First-principles data

We ran MACE-MPA-0 (machine-learned potential) on CrPt₉Au₂ (P4/mmm, #123) and found that its C44 is 70.60 GPa, its VRH Poisson's ratio is 0.374, its longitudinal acoustic velocity (polycrystalline average) is 3.928 km s⁻¹, its polycrystalline transverse sound velocity is 1.764 km s⁻¹ and its Debye temperature (elastic) is 236.4 K.
We ran SevenNet-l3i5 (machine-learned potential) on BaNiGe₃ (I4mm, #107) and found that its C44 is 22.23 GPa, its VRH Poisson's ratio is 0.336, its longitudinal acoustic velocity (polycrystalline average) is 3.669 km s⁻¹, its polycrystalline transverse sound velocity is 1.824 km s⁻¹ and its Debye temperature (elastic) is 221.3 K.
We ran GGA-PBEsol on CuC₄N₆ (P4₂/mnm, #136) (same cell size and shape as MnC₄N₆) and found that its C44 is 8.55 GPa, its largest on-site spin moment is 0.625 μ_B and its VRH Poisson's ratio is 0.281. In the lab, unstrained CuC4N6 (Pnnm) shows an ordered moment of 1.05 μB (powder, for Cu).
We ran SevenNet-l3i5 (machine-learned potential) on Co2Pd2Ni3 (R3m) and found that its C44 is 28.56 GPa, its VRH Poisson's ratio is 0.363, its longitudinal acoustic velocity (polycrystalline average) is 5.305 km s⁻¹, its polycrystalline transverse sound velocity is 2.459 km s⁻¹ and its Debye temperature (elastic) is 356.6 K.
When TiPt₇ (P6̄m2, #187) is calculated with PET-OMat-S (machine-learned potential), the C44 is 53.19 GPa, the VRH Poisson's ratio is 0.378, the longitudinal acoustic velocity (polycrystalline average) is 4.116 km s⁻¹, the polycrystalline transverse sound velocity is 1.822 km s⁻¹ and the Debye temperature (elastic) is 245.0 K.
When Sn₂Ge₃S₂Se₃ (R3m, #160) is calculated with PET-OMat-S (machine-learned potential), the C44 is 25.93 GPa, the VRH Poisson's ratio is 0.253, the longitudinal acoustic velocity (polycrystalline average) is 3.410 km s⁻¹, the polycrystalline transverse sound velocity is 1.961 km s⁻¹ and the Debye temperature (elastic) is 223.3 K.
When Pb₃Ge₃S₂Se₄ (P3̄m1, #164) is calculated with GGA-PBEsol, the C44 is 58.65 GPa, the VRH Poisson's ratio is 0.245, the longitudinal acoustic velocity (polycrystalline average) is 3.973 km s⁻¹, the polycrystalline transverse sound velocity is 2.309 km s⁻¹ and the Debye temperature (elastic) is 265.0 K.
We ran SevenNet-0 (machine-learned potential) on SrIn₂SnO₆ (R3̄, #148) and found that its C44 is 26.67 GPa, its VRH Poisson's ratio is 0.297, its longitudinal acoustic velocity (polycrystalline average) is 5.128 km s⁻¹, its polycrystalline transverse sound velocity is 2.753 km s⁻¹ and its Debye temperature (elastic) is 362.9 K.
When Hf₃Mn₂Ag (P4/mmm, #123) is calculated with SevenNet-l3i5 (machine-learned potential), the C44 is 3.33 GPa, the VRH Poisson's ratio is 0.451, the longitudinal acoustic velocity (polycrystalline average) is 3.745 km s⁻¹, the polycrystalline transverse sound velocity is 1.118 km s⁻¹ and the Debye temperature (elastic) is 146.8 K.
When Sc₃Tl (Pm3̄m, #221) is calculated with optPBE-vdW, the C44 is 30.21 GPa, the VRH Poisson's ratio is 0.311, the longitudinal acoustic velocity (polycrystalline average) is 3.984 km s⁻¹, the polycrystalline transverse sound velocity is 2.088 km s⁻¹ and the Debye temperature (elastic) is 243.7 K.
We ran Stillinger-Weber (force field) on Cd₅HgSe₃Te₃ (P3m1, #156) and found that its C44 is 20.66 GPa, its VRH Poisson's ratio is 0.294, its longitudinal acoustic velocity (polycrystalline average) is 3.527 km s⁻¹, its polycrystalline transverse sound velocity is 1.906 km s⁻¹ and its Debye temperature (elastic) is 202.1 K.
When YScSb (P4/nmm, #129) is calculated with PET-MAD-S 1.6 (machine-learned potential), the C44 is 36.49 GPa, the VRH Poisson's ratio is 0.245, the longitudinal acoustic velocity (polycrystalline average) is 4.696 km s⁻¹, the polycrystalline transverse sound velocity is 2.730 km s⁻¹ and the Debye temperature (elastic) is 305.7 K.